crystal & space group & case & method & remark & result & lab value \\
\hline
Mg3BN3 & P4/mmm & - & GGA-PBEsol & - & calculated band gap 0.1 eV & - \\
V$_3$Ge$_2$Sn & Imm2 & - & AM05 & doubtful: it relaxed to a cell whose proportions differ from the given one's by over 8% & formation energy 0.2 eV per atom & - \\
PbCaS$_2$ (lead calcium sulfide) & R-3m & - & MACE-MPA-0 (machine-learned potential) & - & incompressibility 54 GPa & - \\
AgIrCaBaN & Imma & - & MACE-MPA-0 (machine-learned potential) & - & Hill shear modulus 25.44 GPa; E$_{VRH}$ 65.47 GPa; max. Γ phonon freq. (computed cell) 583.7 cm⁻¹; ΔE$_{mix}$ vs. P4/mmm Ba$_2$IrAgN and P4/mmm Ca$_2$IrAgN 49.69 meV atom⁻¹; ν$_{VRH}$ 0.287; polycrystalline longitudinal sound velocity 3.482 km/s & - \\
TeSeO$_6$ & Pnn2 & - & MACE-MPA-0 (machine-learned potential) & - & transverse elastic wave velocity in the polycrystal 2.867 km/s; θ$_D$ from elastic constants 409.7 K & - \\
Pt$_2$IBr$_3$ & P1 & -1% isotropic strain within the (001) plane & PET-MAD-S 1.6 (machine-learned potential) & - & mean atomic volume 30 Å^3/atom & - \\
β-Ga$_2$O$_3$ & C2/m & 15 GPa & RS-DDH & - & calculated band gap 5.5 eV & Ga2O3 (beta, monoclinic, C2/m) at ambient pressure: band gap = 4.6 eV (powder, 300 K, diffuse reflectance) \\
In$_3$Te$_4$ (indium telluride) & R-3m & - & HSE06+D3(BJ) & - & mean atomic volume 29 Å^3/atom & - \\
RbCsIn2Se4 & P-6m2 & - & GGA-PBEsol & - & incompressibility 38 GPa & - \\
Nb-Ni-Sn compound NbNiSn & F-43m & - & HSE06 hybrid DFT & doubtful: it includes the strain energy of another functional's geometry & formation energy -0.2 eV per atom & - \\
Cu$_2$SrGeS$_2$Se$_2$ & C2 & - & DFT-LDA & - & calculated direct gap E$_g$,dir 0.921 eV & - \\
CsLiCdSe2 & I-4m2 & - & r2SCAN meta-GGA & - & mean atomic volume 29 Å^3/atom & - \\
LiAlSn$_2$O$_6$ (lithium aluminum tin oxide) & R3 & - & SevenNet-l3i5 (machine-learned potential) & - & Hill shear modulus 79.61 GPa; E$_{VRH}$ 197.0 GPa; C11 252.9 GPa; C12 90.74 GPa; C13 59.21 GPa; C33 210.7 GPa & - \\
Ir-Au-Sn compound IrAuSn$_4$ & P4/mmm & - & HSE06 hybrid DFT & - & mean atomic volume 23 Å^3/atom & - \\
V-Cu-Pd compound V$_6$CuPd & Pm-3 & - & BEEF-vdW & - & mean atomic volume 14 Å^3/atom & - \\
Hg$_4$Se$_3$Te & Amm2 & - & r2SCAN meta-GGA & - & mean atomic volume 31 Å^3/atom & - \\